Simulation summary

compound; space group; system; functional; remark; electron affinity [eV]; experimental value
In4Ga2TeSe5; Cm; sheet, 2 layers; optB88-vdW; doubtful; 5.05; -
cadmium telluride(110) slab; -; film 11.4 angstroms in thickness; PBE; -; 3.88; CdTe (F-43m): electron affinity 4.28 eV (p-type)
HfSSe; P21/m; 2D form, 2 ML; HSE06@PBE; -; 4.75; -
SnSi2Ge3; P3m1; (11-20) surface, 6.1 Å film, hydrogen-capped; PBE; -; 3.38; -
zinc-blende InP; F-43m; (110) surface, 6.2 Å film; HSEsol; -; 4.54; electron affinity 4.4 eV ((110) face, derived from the photoelectric threshold)
ZrSiO4; I41/amd; (110) surface, 7.0 Å film; PBEsol; -; 3.42; -
ordered ZnS0.5Se0.5(11-20) slab; R3m; film 4.0 angstroms in thickness; PBE; -; 3.37; -
Zn5SeTe4; R3m; (11-20) surface, 8.5 Å film; r²SCAN; -; 3.31; -
ZrSSe; P-3m1; sheet, 3 layers; r²SCAN+rVV10; doubtful; 5.75; -
La2IrAgSb2(11-20) slab; R3m; film 4.7 angstroms in thickness; PBEsol; -; 2.84; -
aluminium tantalate(001) slab; C2/m; film 12.4 angstroms in thickness; PBE0@PBE; -; 2.07; -
In6P3SbAs2(10-10) slab; P31m; film 19.2 angstroms in thickness; r²SCAN+rVV10; -; 4.15; -
Janus SnSSe; -; 2D form, 2 ML; LDA; doubtful; 5.84; -
cubic zirconium oxysulfide(001) slab; -; film 11.4 angstroms in thickness; HSE06@PBE; -; 2.21; -
LaH2F(11-20) slab; P6/mmm; film 4.1 angstroms in thickness; PBE; -; 1.48; -
CaFCl(11-20) slab; P63/mmc; film 9.8 angstroms in thickness; HSE06@PBE; -; 1.21; -
ordered Sn0.5Ge0.5O2(010) slab; P21/c; film 9.4 angstroms in thickness; r²SCAN; -; 6.44; -
magnesium metagermanate(100) slab; C2/m; film 18.5 angstroms in thickness; HSE06; -; 4.60; -
MnPtSe3S; -; 2D form; LDA; doubtful; 5.61; -
tin tetrafluoride; I4/mmm; 2D form, 1-layer slab; PBE+D3(BJ); -; 6.77; -
Hf3S3Te2Se; P31m; 2D form, 1-layer slab; PBE; -; 4.73; -
ordered SrHf0.5Zr0.5O3(100) slab; I4/m; film 5.8 angstroms in thickness; r²SCAN; -; 1.35; -
ordered Hf0.5Zr0.5S2; C2/m; 2D form, 2 ML; PBE+D3(BJ); -; 5.30; -
rock-salt scandium mononitride(110) slab; Fm-3m; film 9.5 angstroms in thickness; PBEsol; -; 3.05; -